DFT results

monoclinic FeV2NbTi2 (space group C2/m), biaxially strained by -4.5% in the (100) plane; r²SCAN; density of states within about 0.2 eV of the Fermi level: 0.840 states/eV per atom; energy relative to the unstrained cell: 54.63 meV/atom; mean in-plane stress, positive in tension: -13.42 GPa
ZrFe4Au (space group F-43m), -1% biaxial strain in the (001) plane; HISS; density of states within about 0.2 eV of the Fermi level: 0.397 states/eV per atom; spin polarisation near the Fermi level: 15.97 %; largest spin moment on one atom: 3.107 μB; energy relative to the unstrained cell: 1.648 meV/atom; mean in-plane stress, positive in tension: -2.099 GPa
Y2ZnSb (space group Amm2); LDA; density of states within about 0.2 eV of the Fermi level: 0.760 states/eV per atom; mean Fermi velocity: 2.997 10⁵ m/s
tetragonal CuTaHf (space group P4/nmm); AM05; density of states within about 0.2 eV of the Fermi level: 0.805 states/eV per atom
orthorhombic MgIr3 (space group Cmmm); mBEEF; density of states within about 0.2 eV of the Fermi level: 0.713 states/eV per atom; mean Fermi velocity: 5.302 10⁵ m/s
tetragonal WNbTi2N2 (space group P4mm); r²SCAN; density of states within about 0.2 eV of the Fermi level: 0.844 states/eV per atom; Drude plasma energy (mean over directions): 4.616 eV; Drude plasma energy (in the basal plane): 5.497 eV; Drude plasma energy (along c): 1.867 eV; resistivity times mean free path, ρλ (mean over directions): 8.948 10⁻¹⁶ Ω m²; resistivity times mean free path, ρλ (in the basal plane): 6.393 10⁻¹⁶ Ω m²
hexagonal AlV4C2P (space group P-6m2); WC; density of states within about 0.2 eV of the Fermi level: 0.473 states/eV per atom
V3Al (space group Pm-3n); vdW-DF-C09; density of states within about 0.2 eV of the Fermi level: 1.904 states/eV per atom; largest spin moment on one atom: 0.001 μB
tetragonal AlRuMo2 (space group P4mm); optB88-vdW; density of states within about 0.2 eV of the Fermi level: 0.822 states/eV per atom; mean Fermi velocity: 2.999 10⁵ m/s
Fe5Ga (space group Cmmm), +0.8% biaxial strain in the (001) plane; WC; density of states within about 0.2 eV of the Fermi level: 0.861 states/eV per atom; spin polarisation near the Fermi level: -16.56 %; largest spin moment on one atom: 2.352 μB
Mo3Ag (space group Cmmm); vdW-DF3-opt1; density of states within about 0.2 eV of the Fermi level: 0.654 states/eV per atom; mean Fermi velocity: 5.966 10⁵ m/s
tetragonal AuMoV2 (space group P4/mmm); r²SCAN; density of states within about 0.2 eV of the Fermi level: 1.072 states/eV per atom; mean Fermi velocity: 2.733 10⁵ m/s
HfPdGe2 (space group P4/mmm); HISS; density of states within about 0.2 eV of the Fermi level: 0.412 states/eV per atom; mean Fermi velocity: 6.491 10⁵ m/s
tetragonal Ni2VSi2 (space group I4/mmm); LDA (VWN); density of states within about 0.2 eV of the Fermi level: 0.737 states/eV per atom; spin polarisation near the Fermi level: -2.42 %; largest spin moment on one atom: 0.528 μB
rock-salt HfN (space group Fm-3m); SG4; density of states within about 0.2 eV of the Fermi level: 0.296 states/eV per atom; mean Fermi velocity: 11.06 10⁵ m/s; Drude plasma energy (mean over directions): 9.358 eV; resistivity times mean free path, ρλ (mean over directions): 6.500 10⁻¹⁶ Ω m²; vs measured: HfN (Fm-3m): plasma energy 8.01 eV (film, 295 K, Drude-Lorentz fit to published optical spectra)
MoN (space group P63/mmc), +1.5% uniaxial strain along [0001], other dimensions held; HSE06; density of states within about 0.2 eV of the Fermi level: 0.279 states/eV per atom; energy relative to the unstrained cell: 5.563 meV/atom; uniaxial stress, positive in tension: 11.82 GPa
Zr2InC (space group R-3m); TM; density of states within about 0.2 eV of the Fermi level: 0.282 states/eV per atom; mean Fermi velocity: 5.402 10⁵ m/s
BaSrZn2Sn2 (space group P-3m1); SG4; density of states within about 0.2 eV of the Fermi level: 0.247 states/eV per atom
MgYPt2Si2 (space group P-3m1); HSE06; density of states within about 0.2 eV of the Fermi level: 0.306 states/eV per atom
orthorhombic PdLa2Si3 (space group Pmm2), biaxially strained by +3% in the (001) plane; PBEsol; density of states within about 0.2 eV of the Fermi level: 0.448 states/eV per atom; energy relative to the unstrained cell: 18.65 meV/atom; mean in-plane stress, positive in tension: 4.494 GPa
VRhSb (space group F-43m), at 2.5 GPa; TM; density of states within about 0.2 eV of the Fermi level: 0.790 states/eV per atom; mean Fermi velocity: 1.805 10⁵ m/s; spin polarisation near the Fermi level: 99.94 %; largest spin moment on one atom: 1.091 μB
hexagonal AlSb (space group P63/mmc), biaxially strained by +2% in the (0001) plane; HSEsol; density of states within about 0.2 eV of the Fermi level: 0.269 states/eV per atom; mean Fermi velocity: 8.770 10⁵ m/s; mean in-plane stress, positive in tension: 1.497 GPa
ZrTiZn4 (space group F-43m); LDA; density of states within about 0.2 eV of the Fermi level: 0.907 states/eV per atom; spin polarisation near the Fermi level: -33.36 %; largest spin moment on one atom: 0.718 μB
monoclinic MoTeS4 (space group P2/m), +3% biaxial strain parallel to (100), zero out-of-plane strain; LDA; density of states within about 0.2 eV of the Fermi level: 0.661 states/eV per atom; spin polarisation near the Fermi level: 4.47 %; largest spin moment on one atom: 1.212 μB
orthorhombic ordered Ti0.25Hf0.75B (space group Pmm2); r²SCAN; density of states within about 0.2 eV of the Fermi level: 0.490 states/eV per atom
L21 AlCo2Cr, biaxially strained by +1% in the (001) plane; r²SCAN; density of states within about 0.2 eV of the Fermi level: 0.632 states/eV per atom; mean Fermi velocity: 2.036 10⁵ m/s; spin polarisation near the Fermi level: 90.18 %; largest spin moment on one atom: 1.589 μB; energy relative to the unstrained cell: 2.035 meV/atom; mean in-plane stress, positive in tension: 2.790 GPa
tetragonal Sn2Ag2La (space group I4/mmm); LDA; density of states within about 0.2 eV of the Fermi level: 0.267 states/eV per atom
tetragonal AgV (space group P4/nmm); r²SCAN; density of states within about 0.2 eV of the Fermi level: 0.886 states/eV per atom
orthorhombic CuSe (space group Pmmn); HSE06+D3(BJ); density of states within about 0.2 eV of the Fermi level: 0.360 states/eV per atom
tetragonal FeMn2Nb3 (space group P4/mmm); optB88-vdW+SOC; density of states within about 0.2 eV of the Fermi level: 0.664 states/eV per atom; largest spin moment on one atom: 0.903 μB; largest orbital moment on one atom, in size: 0.021 μB
tetragonal TiScMg (space group P4/nmm), at the lattice parameters of MgScZr; optB88-vdW; density of states within about 0.2 eV of the Fermi level: 1.464 states/eV per atom
orthorhombic AuPdTi4 (space group Cmmm); OFR2; density of states within about 0.2 eV of the Fermi level: 0.582 states/eV per atom